tetradymite Bi2Te2S
functional: HSE
calculated band gap: 0.7 eV
measured: band gap 0.22 eV (polycrystal, from the Seebeck coefficient against temperature)

SnZnS2 [R3m, no. 160], +1.5% equibiaxial strain in (0001)
functional: rev-vdW-DF2
calculated band gap: 0.9 eV

InAlGa2As4 [Amm2]
functional: DD-RSH-CAM+SOC
calculated band gap: 1.2 eV

BaCa [Cmmm, no. 65]
functional: SG4
calculated band gap: 0.0 eV

In3GaP3As [Amm2, no. 38]
functional: HISS+SOC
calculated band gap: 1.6 eV

Ca2LaFeO6 [Fm-3m, no. 225]
functional: r2SCANh
remark: not the ground state
calculated band gap: 2.0 eV

ScTl2InCl6 [R3, no. 146], uniaxial strain ε = -1.5% along [1-100]
functional: GGA-PBEsol
calculated band gap: 2.6 eV

MgSc3Co2 [P4/mmm, no. 123]
functional: optB88-vdW
calculated band gap: 0.0 eV

SrPbS2 [R-3m]
functional: LDA
calculated band gap: 1.6 eV

CuS [Pmmn]
functional: LAK
calculated band gap: 0.0 eV

Y4Au3Li [P4/mmm, no. 123], +2.4% equibiaxial strain in (001)
functional: HSEsol
calculated band gap: 0.0 eV

SrAu2SiSSe3 [P1]
functional: GW (G0W0 from r2SCAN)
calculated band gap: 2.1 eV

Ba2SrS3 [P-3m1, no. 164]
functional: B1WC
calculated band gap: 3.1 eV

MgHgBeS3 [Imm2, no. 44], -1.5% equibiaxial strain in (001)
functional: HSEsol+SOC
calculated band gap: 2.6 eV

Sn4PbSi3 [R3m, no. 160]
functional: GGA-PBEsol
calculated band gap: 0.0 eV

V3Ta2MoC6 [P4mm, no. 99]
functional: GGA-PBEsol
calculated band gap: 0.0 eV